{"formula": "wurtzite gallium(III) nitride", "case": "Na_i center", "xc": "DD-RSH-CAM + a hydrogenic model with r2SCAN's band mass", "remark": "a lower state may be missing; this method missed its lab check", "ε(0/+) − E_v [eV]": 3.61, "E_c − ε(0/+) [eV]": 0.03}
{"formula": "substitutional aluminum on an titanium site in a-TiN", "case": "averaged over the different sites", "xc": "PBEsol on r2SCAN geometries", "remark": "not checked against measurements; a learned potential made the glass; some hops differ from the host atom's; some hops don't start from their lowest state; sites were chosen for an easy hop of the host's atom", "energy gained on bringing a Ti vacancy from far away to a neighbouring site [eV]": 0.24, "relative activation energy for vacancy hopping vs Ti (barrier difference less binding) [eV]": -1.02}
{"formula": "SrAg2Ge2", "sg": "I4/mmm", "expt.": "a = 4.45, c = 10.85 Å (single crystal, single-crystal X-ray diffraction)", "xc": "DFT-PBEsol", "unit-cell edge length a [angstrom]": 4.4181, "lattice constant c [angstrom]": 10.6769}
{"formula": "regular Hf-O bond near the interface of amorphous HfO2 on monolayer WS2", "case": "2.2 Å into the amorphous HfO2 from interface 1, total charge 0, reaction: Hf-O + H2 → Hf-H + H-O", "xc": "HISS + transition-state theory with a kT/h prefactor", "remark": "one path at one site in one model; not checked against measurements", "log10(k_forward [s⁻¹]), ZPE included, at 125 °C": 4.4, "log10(k_forward [s⁻¹]), ZPE included, at 400 °C": 8.1, "log10 k_−1 (k_−1 in s⁻¹, reverse step, ZPE-corrected) at 125 °C": 10.1, "log10 k_−1 (k_−1 in s⁻¹, reverse step, ZPE-corrected) at 400 °C": 11.5}
{"formula": "iridium vacancy diffusion along the Σ3(112)[1-10] STGB in CsCl-structured IrAl", "xc": "RPBE", "remark": "not checked against measurements", "energy barrier to migration along [1-10] [eV]": 3.39, "energy barrier to migration along [11-1] [eV]": 3.57, "excess migration barrier over bulk for the easiest direction [eV]": -0.85, "migration barrier in the easiest direction minus the bulk's, plus the segregation energy [eV]": -0.63}
{"formula": "cubic indium(III) phosphide", "sg": "F-43m", "case": "Ga_In at the (111) intrinsic stacking fault, defect charge 0, its bulk site taken as zero", "xc": "r2SCAN (VASP)", "remark": "not checked against measurements", "site energy ΔE in a hexagonal (h) stacking environment, 0.4 Å from the centre of the planar defect towards the cation-terminated face [eV]": 0.021, "relative defect energy ΔE at a hexagonal (h) site 3.0 Å from the fault mid-plane towards the anion-polar face [eV]": 0.021, "segregation energy in a cubic-stacked layer 3.9 Å from the fault centre towards the cation face [eV]": 0.001, "segregation energy in a cubic-stacked layer 10.7 Å from the fault centre towards the cation face [eV]": 0.000}
{"formula": "hydroxylated MgO(111) surface with 13.1 bridging OH groups per nm²", "case": "C atom (in C5H5Mg; bonded to H, 2 C and Mg; one of 5 alike) of the adsorbed product of the step O-H* + MgCp2 → O-Mg(C5H5)* + CpH, coverage = 1.09/nm2", "xc": "PBEsol ΔSCF on r2SCAN+rVV10 geometries", "remark": "not checked against measurements; the product may have lower forms", "C 1s XPS chemical shift vs. C bonded to H, 2 C and Mg in gaseous Cp2Mg [eV]": -2.62}
{"formula": "L10 TiAl(111) under a thin melt-quenched TiN layer", "case": "overlayer of 43 atoms/nm², configurational average (n = 2), 111 Å² surface supercell", "xc": "DFT-r2SCAN", "remark": "not checked against measurements; a learned potential made the layer; so thin a layer can crystallize, which makes the result depend on the cell; a lower electronic state was found but not used", "share of surface-reflected electrons that conserve k∥": 0.36, "share of reflected electrons that change band": 0.08}
{"formula": "isolated system of one neutral scandium atom and one neutral niobium atom", "case": "lowest state found, E(AB) − E(A) − E(B)", "xc": "scalar-relativistic r2SCAN", "remark": "not checked against measurements", "V(r = 0.6 Å) [eV]": 860.8, "V(r = 0.7 Å) [eV]": 517.1, "V(r = 0.8 Å) [eV]": 308.8, "V(r = 0.9 Å) [eV]": 186.3, "V(r = 1 Å) [eV]": 116.7, "V(r = 1.1 Å) [eV]": 73.14}
{"formula": "substrate-free Hf0.5Zr0.5O2 film 4 cation layers thick, cut parallel to the (111) plane of the monoclinic P21/c crystal", "case": "layered order with Hf and Zr each on every other plane, no surface passivation", "xc": "one-shot HSE06 on r2SCAN+rVV10 orbitals and geometries", "remark": "not checked against measurements; the k-mesh can miss a band edge", "ionization energy averaged over both surfaces [eV]": 7.88, "electron affinity averaged over both surfaces [eV]": 2.32, "theoretical electronic band gap (counting any surface states) [eV]": 5.55}
{"formula": "W(110) (clean surface)", "case": "surface W atom (bonded to 10 W, and to O of the adsorbate; level with the adsorbate-free surface's top heavy atom; one of 3 alike) beside the adsorbed product of the step MoO2Cl2 → MoOCl2* + O*, coverage = 0.88/nm2", "xc": "r2SCAN ΔSCF on r2SCAN+rVV10 geometries", "remark": "its lab check passed, but had no case like this; the product may have lower forms", "W 4f7/2 XPS peak position on a Fermi-referenced binding-energy scale calibrated with one measured line [eV]": 31.44, "W 4f7/2 BE shift from the substrate signal [eV]": 0.05, "initial-state W 4f7/2 chemical shift referenced to the substrate signal [eV]": 0.21, "final-state term of ΔE_B(W 4f7/2) relative to the substrate peak [eV]": -0.16}
{"formula": "a-In-Ga-Zn-O (In:Ga:Zn = 2:3:1) containing an H_i defect", "case": "174-atom cell, configuration 3", "xc": "DD-PBE0", "remark": "a learned potential made the glass; not checked against measurements", "charge transition level ε(+1/-1) below the CBM using the lowest-energy site of each charge state (-1 state restricted to the hydride) [eV]": -0.25, "+1/-1 transition level depth below the conduction band edge, from the global-minimum site of each charge state [eV]": 0.05}